First-principles data

When AlB2-type MgB₂ [P6/mmm] is calculated with LAK, the isotropic shear modulus is 132 GPa, the isotropic Young's modulus is 311 GPa, the isotropic Poisson's ratio is 0.173, the elastic constant C11 is 461 GPa, the elastic constant C12 is 54.3 GPa and the elastic constant C13 is 38.2 GPa. As measured, it has a shear modulus of 115.6 GPa (polycrystal, 295 K, resonant ultrasound spectroscopy), a Young's modulus of 273.5 GPa (ceramic, resonant ultrasound spectroscopy) and a Poisson's ratio of 0.183 (ceramic, resonant ultrasound spectroscopy). We ran PBE0 on EuB₆ [Pm3̄m] and found that its isotropic shear modulus is 117 GPa, its isotropic Young's modulus is 280 GPa, its isotropic Poisson's ratio is 0.198, its elastic constant C11 is 446 GPa, its elastic constant C12 is 9.2 GPa and its elastic constant C13 is 9.2 GPa. Measurements on EuB6 (Pm-3m) find a C11 of 415 GPa (single crystal, 200 K, ultrasonic) and a C12 of 42 GPa (single crystal, 200 K, ultrasonic). We ran r²SCANh on AlB2-type HfB₂ and found that its isotropic shear modulus is 261 GPa, its isotropic Young's modulus is 587 GPa, its isotropic Poisson's ratio is 0.125, its elastic constant C11 is 637 GPa, its elastic constant C12 is 63.0 GPa and its elastic constant C13 is 121 GPa. Experiment gives it a shear modulus of 228 GPa, a Young's modulus of 480 GPa (hexagonal) and a Poisson's ratio of 0.12 (polycrystal). We ran optB86b-vdW on Ti₂SnC MAX phase and found that its isotropic shear modulus is 97.6 GPa, its isotropic Young's modulus is 239 GPa, its isotropic Poisson's ratio is 0.224, its elastic constant C11 is 272 GPa, its elastic constant C12 is 86.1 GPa and its elastic constant C13 is 77.7 GPa. In the lab, it shows a shear modulus of 83.9 GPa, a Young's modulus of 207.4 GPa and a Poisson's ratio of 0.24. We ran rev-vdW-DF2 on hcp Tb [P63/mmc] and found that its isotropic shear modulus is 24.2 GPa, its isotropic Young's modulus is 60.9 GPa, its isotropic Poisson's ratio is 0.258, its elastic constant C11 is 73.4 GPa, its elastic constant C12 is 23.1 GPa and its elastic constant C13 is 25.0 GPa. In the lab, it shows a shear modulus of 22.1 GPa (CRC handbook value), a Young's modulus of 55.7 GPa (300 K), a Poisson's ratio of 0.27 (polycrystal, 300 K), a C11 of 69.2 GPa (single crystal), a C12 of 25 GPa (single crystal) and a C13 of 22.99 GPa (single crystal, 295 K, ultrasonic pulse superposition). We ran r²SCAN0 on Os [P6₃/mmc] and found that its isotropic shear modulus is 324 GPa, its isotropic Young's modulus is 794 GPa, its isotropic Poisson's ratio is 0.224, its elastic constant C11 is 891 GPa, its elastic constant C12 is 252 GPa and its elastic constant C13 is 261 GPa. Experiment gives it a shear modulus of 275.2 GPa (single crystal, Hill average of measured single-crystal constants), a Young's modulus of 620 GPa (hexagonal, 298 K), a Poisson's ratio of 0.25 (hcp), a C11 of 749.5 GPa (single crystal, 300 K), a C12 of 229.9 GPa (single crystal, 300 K) and a C13 of 217.8 GPa (single crystal, 300 K). We ran BEEF-vdW on MgAl₂O₄ spinel and found that its isotropic shear modulus is 99.1 GPa, its isotropic Young's modulus is 251 GPa, its isotropic Poisson's ratio is 0.267, its elastic constant C11 is 255 GPa, its elastic constant C12 is 142 GPa and its elastic constant C13 is 142 GPa. Experiment gives it a shear modulus of 108 GPa (spinel, single crystal, 298 K, Hill average from single-crystal elastic constants), a Young's modulus of 272 GPa (294 K, impulse excitation of vibration), a Poisson's ratio of 0.27 (294 K, impulse excitation of vibration), a C11 of 282.9 GPa (cubic, single crystal, 298 K) and a C12 of 159.79 GPa (spinel, single crystal, 298 K, adiabatic, synthetic crystal, Brillouin scattering). We ran r²SCANh on C16 CuAl₂ and found that its isotropic shear modulus is 37.6 GPa, its isotropic Young's modulus is 102 GPa, its isotropic Poisson's ratio is 0.353, its elastic constant C11 is 206 GPa, its elastic constant C12 is 66.8 GPa and its elastic constant C13 is 67.4 GPa. In experiments on CuAl2 (I4/mcm), the shear modulus is 41.4 GPa (4.2 K, ultrasonic pulse-echo), the Young's modulus is 103 GPa and the Poisson's ratio is 0.34 (4.2 K, ultrasonic pulse-echo). We ran MS2 on wurtzite CdS [P6₃mc] and found that its isotropic shear modulus is 16.5 GPa, its isotropic Young's modulus is 45.2 GPa, its isotropic Poisson's ratio is 0.375, its elastic constant C11 is 83.5 GPa, its elastic constant C12 is 51.6 GPa and its elastic constant C13 is 45.0 GPa. Measurements on CdS (P63mc) find a shear modulus of 15 GPa (hexagonal, 293 K, polycrystal average from single-crystal data), a Young's modulus of 42 GPa (hexagonal, polycrystal, 293 K), a Poisson's ratio of 0.38 (hexagonal, 293 K, polycrystal average from single-crystal data), a C11 of 84.31 GPa (hexagonal, single crystal, 298 K), a C12 of 52.1 GPa (hexagonal (6mm), single crystal) and a C13 of 46.16 GPa (hexagonal, single crystal, 298 K). When CdSiP2 [I-42d] is calculated with BEEF-vdW, the isotropic shear modulus is 39.0 GPa, the isotropic Young's modulus is 99.4 GPa, the isotropic Poisson's ratio is 0.275, the elastic constant C11 is 115 GPa, the elastic constant C12 is 51.2 GPa and the elastic constant C13 is 58.9 GPa. When sperrylite (PtAs₂) is calculated with HSE, the isotropic shear modulus is 104 GPa, the isotropic Young's modulus is 257 GPa, the isotropic Poisson's ratio is 0.233, the elastic constant C11 is 350 GPa, the elastic constant C12 is 65.9 GPa and the elastic constant C13 is 65.9 GPa. We ran HSE06+D3 on pyrochlore Y₂Ti₂O₇ and found that its isotropic shear modulus is 119 GPa, its isotropic Young's modulus is 301 GPa, its isotropic Poisson's ratio is 0.268, its elastic constant C11 is 384 GPa, its elastic constant C12 is 132 GPa and its elastic constant C13 is 132 GPa. Experiment gives Y2Ti2O7 (Fd-3m) a C11 of 329.5 GPa (single crystal, resonant ultrasound spectroscopy). We ran r²SCAN+rVV10 on Ca₂CuO₃ [Immm] and found that its isotropic shear modulus is 73.7 GPa, its isotropic Young's modulus is 186 GPa, its isotropic Poisson's ratio is 0.260, its elastic constant C11 is 196 GPa, its elastic constant C12 is 41.7 GPa and its elastic constant C13 is 50.7 GPa. When wolframite InTaO₄ is calculated with LAK, the isotropic shear modulus is 76.9 GPa, the isotropic Young's modulus is 203 GPa, the isotropic Poisson's ratio is 0.319, the elastic constant C11 is 272 GPa, the elastic constant C12 is 148 GPa and the elastic constant C13 is 152 GPa. We ran revPBE on fcc Ca [Fm-3m] and found that its isotropic shear modulus is 8.29 GPa, its isotropic Young's modulus is 21.2 GPa, its isotropic Poisson's ratio is 0.281, its elastic constant C11 is 21.3 GPa, its elastic constant C12 is 13.6 GPa and its elastic constant C13 is 13.6 GPa. When Ca (Fm-3m) is measured, the shear modulus is 7.4 GPa (fcc), the Young's modulus is 19.6 GPa (α (Cu type, fcc), 348 K), the Poisson's ratio is 0.31 (348 K), the C11 is 22.8 GPa (single crystal) and the C12 is 18.22 GPa (inelastic neutron scattering). We ran rVV10 on zinc-blende CdTe [F4̄3m] and found that its isotropic shear modulus is 11.9 GPa, its isotropic Young's modulus is 32.3 GPa, its isotropic Poisson's ratio is 0.353, its elastic constant C11 is 46.1 GPa, its elastic constant C12 is 32.1 GPa and its elastic constant C13 is 32.1 GPa. In the lab, it shows a shear modulus of 14 GPa (polycrystal, 298 K), a Young's modulus of 35.9 GPa (ceramic, 298 K, hot pressed), a Poisson's ratio of 0.4, a C11 of 53.3 GPa (zinc blende) and a C12 of 36.5 GPa (zinc blende). We ran PBE+D3 on Be₃Mn₄Si₃O₁₂S [P4̄3n] (remark: D3 may have made this false) and found that its isotropic shear modulus is 41.9 GPa, its isotropic Young's modulus is 112 GPa, its isotropic Poisson's ratio is 0.339, its elastic constant C11 is 159 GPa, its elastic constant C12 is 95.3 GPa and its elastic constant C13 is 95.3 GPa. We ran r²SCAN on fcc Pd and found that its isotropic shear modulus is 57.7 GPa, its isotropic Young's modulus is 157 GPa, its isotropic Poisson's ratio is 0.358, its elastic constant C11 is 235 GPa, its elastic constant C12 is 159 GPa and its elastic constant C13 is 159 GPa. Experimentally, it has a shear modulus of 43 GPa (polycrystal, 298 K, coarse-grained, ultrasonic), a Young's modulus of 113 GPa (291 K), a Poisson's ratio of 0.393 (polycrystal, 291 K, cast), a C11 of 234 GPa and a C12 of 176 GPa (single crystal, 300 K). When antifluorite Be2B [Fm-3m] is calculated with GGA-PBE, the isotropic shear modulus is 113 GPa, the isotropic Young's modulus is 270 GPa, the isotropic Poisson's ratio is 0.193, the elastic constant C11 is 263 GPa, the elastic constant C12 is 89.1 GPa and the elastic constant C13 is 89.1 GPa. In the lab, Be2B (Fm-3m) shows a shear modulus of 123 GPa (ceramic, ultrasonic velocity). When hexagonal La₂O₃ is calculated with DFT-LDA, the isotropic shear modulus is 48.8 GPa, the isotropic Young's modulus is 130 GPa, the isotropic Poisson's ratio is 0.336, the elastic constant C11 is 233 GPa, the elastic constant C12 is 141 GPa and the elastic constant C13 is 94.4 GPa. We ran GGA-PBE on CeSn₃ [Pm3̄m] and found that its isotropic shear modulus is 32.4 GPa, its isotropic Young's modulus is 82.2 GPa, its isotropic Poisson's ratio is 0.269, its elastic constant C11 is 88.5 GPa, its elastic constant C12 is 44.8 GPa and its elastic constant C13 is 44.8 GPa. Measurements on CeSn3 (Pm-3m) find a Young's modulus of 69 GPa (nanoindentation) and a C11 of 81 GPa. When rock-salt SrSe [Fm3̄m] is calculated with GGA-PBE, the isotropic shear modulus is 27.2 GPa, the isotropic Young's modulus is 66.8 GPa, the isotropic Poisson's ratio is 0.230, the elastic constant C11 is 93.1 GPa, the elastic constant C12 is 15.3 GPa and the elastic constant C13 is 15.3 GPa. We ran BLYP on YAB (YAl₃(BO₃)₄) and found that its isotropic shear modulus is 83.9 GPa, its isotropic Young's modulus is 218 GPa, its isotropic Poisson's ratio is 0.297, its elastic constant C11 is 371 GPa, its elastic constant C12 is 182 GPa and its elastic constant C13 is 80.7 GPa. When it is measured, the C11 is 404.7 GPa (295 K, ultrasonic pulse-echo), the C12 is 211.4 GPa (295 K, ultrasonic pulse-echo) and the C13 is 97.5 GPa (295 K, ultrasonic pulse-echo). We ran DFT-LDA on rhodochrosite (MnCO₃) and found that its isotropic shear modulus is 51.2 GPa, its isotropic Young's modulus is 134 GPa, its isotropic Poisson's ratio is 0.312, its elastic constant C11 is 234 GPa, its elastic constant C12 is 97.4 GPa and its elastic constant C13 is 81.2 GPa. In the lab, it shows a C11 of 224 GPa (Brillouin scattering), a C12 of 93 GPa (Brillouin scattering) and a C13 of 76 GPa (Brillouin scattering).